{"compound": "Ge₆HfSi₅", "space_group": "Cm", "method": "HSE06 hybrid DFT", "theoretical Eg [eV]": 0.20}
{"compound": "phosphorus triiodide", "space_group": "R-3", "system": "-1.5% [1-100] uniaxial strain, lateral dimensions fixed", "method": "MACE-MPA-0+D3(BJ) (machine-learned potential)", "remark": "doubtful: it relaxed to a cell whose proportions differ from the given one's by over 8%", "strain energy per atom [meV/atom]": 1.105, "uniaxial stress σ (positive in tension) [GPa]": -0.739}
{"compound": "SiSn", "space_group": "Cm", "method": "DFT (PBE)", "DOS near EF (about ±0.2 eV) [states/eV per atom]": 0.070}
{"compound": "Sr2OSe", "space_group": "R-3m", "method": "r2SCAN meta-GGA", "harmonic average of the effective mass of holes over crystal directions [m_0]": 0.579}
{"compound": "MnV", "space_group": "P-6m2", "method": "DFT (PBE)", "DOS near EF (about ±0.2 eV) [states/eV per atom]": 1.650, "mean Fermi velocity ⟨vF⟩ [10⁵ m/s]": 2.687, "electron spin polarization in an energy window around EF [%]": -7.66, "max. atomic spin moment ms [Bohr magnetons]": 1.344}
{"compound": "NiAg", "space_group": "R-3m", "method": "DFT (PBEsol)", "remark": "doubtful: it includes the strain energy of another functional's geometry", "ΔHf [eV/atom]": 0.30}
{"compound": "Ca₅OTe₄", "space_group": "I4/mmm", "method": "LAK", "theoretical Eg [eV]": 1.59}
{"compound": "Co₂Pd", "space_group": "P6₃/mmc", "method": "DFT (PBE)", "atomic volume [Å^3/atom]": 12.8}
{"compound": "chalcopyrite zinc tin arsenide", "space_group": "I-42d", "measured": "volume 25.04 Å³/atom (diffraction)", "method": "DFT (PBEsol)", "atomic volume [Å^3/atom]": 25.1}
{"compound": "BrCl₃Na₄", "space_group": "I4/mmm", "method": "DFT (PBE)", "lattice parameter a [Å]": 5.781, "cell length c [Å]": 11.53, "density ρ [g/cm³]": 2.397, "average nearest-neighbor distance [Å]": 2.851, "minimum first-shell distance around Cl [Å]": 2.795, "largest Cl–ligand distance in the first coordination shell [Å]": 2.892}
{"compound": "CrNaSe₂", "space_group": "R-3m", "system": "+1.5% uniaxial deformation along [1-100]", "measured": "unstrained CrNaSe2 (R-3m): saturation moment per atom 0.75 μB (single crystal, in a saturating field, 2 K, SQUID magnetometry)", "method": "DFT (PBEsol)", "magnetic moment per atom [Bohr magnetons per atom]": 0.75}
{"compound": "AlAsNi₂", "space_group": "Pmn2₁", "method": "DFT (PBE)", "ΔHf [eV/atom]": -0.41}
{"compound": "CoGeNi₃Si₃", "space_group": "Pm", "method": "DFT (PBEsol)", "remark": "doubtful: the average over energy may be far from the value at the Fermi level itself, and can even change the other way", "DOS near EF (about ±0.2 eV) [states/eV per atom]": 0.280}
{"compound": "BrGaMnSe₂", "space_group": "P2/m", "method": "PET-OMat-S (machine-learned potential)", "remark": "not the ground state", "ΔHf [eV/atom]": -0.39}
{"compound": "CaCuP", "space_group": "P6₃/mmc", "system": "biaxially strained by +0.75% in the (0001) plane", "method": "r2SCAN meta-GGA", "(0001) out-of-plane strain [%]": -0.546}
{"compound": "gallium", "system": "free-standing 2D crystal", "method": "WC", "DOS near EF (about ±0.4 eV) [states/eV per atom]": 0.400}
{"compound": "O₄TiV", "space_group": "I-4m2", "system": "biaxially strained by +1% in the (110) plane", "method": "PBEsol+U", "magnetic moment per atom [Bohr magnetons per atom]": 0.17}
{"compound": "NaGaS2", "space_group": "I-42d", "method": "DFT (PBE)", "remark": "doubtful: it includes the strain energy of another functional's geometry", "ΔHf [eV/atom]": -1.00}
{"compound": "Ge₄IrNiPd₂", "space_group": "Pm", "method": "r2SCAN+rVV10", "DOS near EF (about ±0.2 eV) [states/eV per atom]": 0.258}
{"compound": "vacancy-ordered double perovskite cesium hafnium iodide", "system": "biaxially strained by +1% in the (110) plane", "method": "r2SCAN meta-GGA", "theoretical Eg [eV]": 2.50}
{"compound": "C₈GeSi₇", "space_group": "R3m", "method": "GFN1-xTB (tight binding)", "theoretical lowest direct bandgap [eV]": 2.810}
{"compound": "InN₅Sc₄", "space_group": "R-3m", "method": "DFT (PBE)", "bulk modulus B0 [GPa]": 191}
{"compound": "YScSi2O7", "space_group": "C2", "system": "+1.5% biaxial strain in the (001) plane, other dimensions held", "method": "DFT (PBE)", "average nearest-neighbor distance [Å]": 1.753, "minimum first-shell distance around Sc [Å]": 2.156, "largest Sc–ligand distance in the first coordination shell [Å]": 2.178}
{"compound": "MoO₆Re", "space_group": "P42₁2", "method": "DFT (PBE)", "DOS near EF (about ±0.4 eV) [states/eV per atom]": 0.163}
{"compound": "Al₂B₅N₈Sc", "space_group": "Cm", "method": "DFT (PBEsol)", "theoretical lowest direct bandgap [eV]": 2.637}
{"compound": "MnCoGa2", "space_group": "I4/mmm", "system": "-2.25% uniaxial strain along [001], other dimensions held", "method": "DFT (PBEsol)", "DOS near EF (about ±0.4 eV) [states/eV per atom]": 0.680, "max. atomic spin moment ms [Bohr magnetons]": 2.447, "uniaxial stress σ (positive in tension) [GPa]": -4.261}
{"compound": "Hf₃N₄Zr", "space_group": "Pm-3m", "method": "DFT (PBE)", "remark": "without LO-TO splitting", "highest phonon wavenumber at q = 0 (without LO–TO splitting) [cm⁻¹]": 528}
{"compound": "Fe₅Pt", "space_group": "C2/m", "system": "in the PtNi₅ lattice", "method": "DFT (PBE)", "average nearest-neighbor distance [Å]": 2.544, "average Fe-site bond length (12 nearest neighbors) [Å]": 2.555}
{"compound": "Cs2Ge2Cl3Br3", "space_group": "Cm", "system": "at 0.5 GPa", "method": "DFT (PBE)", "harmonic average of the effective mass of holes over crystal directions [m_0]": 0.136}
{"compound": "CdMnO₂", "space_group": "R-3m", "method": "revPBE", "remark": "not the ground state", "mean Fermi velocity ⟨vF⟩ [10⁵ m/s]": 2.323, "max. atomic spin moment ms [Bohr magnetons]": 4.372}
{"compound": "AlNi₂", "space_group": "P-3m1", "system": "+3% uniaxial deformation along [11-20]", "method": "r2SCAN meta-GGA", "DOS near EF (about ±0.2 eV) [states/eV per atom]": 0.512, "strain energy per atom [meV/atom]": 1.318, "uniaxial stress σ (positive in tension) [GPa]": 2.307}
{"compound": "MnPd₂", "space_group": "Pnma", "system": "+1.5% [001] uniaxial strain, lateral dimensions fixed", "method": "CHGNet 0.3.0 (machine-learned potential)", "remark": "doubtful: it relaxed to a cell whose proportions differ from the given one's by over 8%", "strain energy per atom [meV/atom]": 1.280, "uniaxial stress σ (positive in tension) [GPa]": 1.966}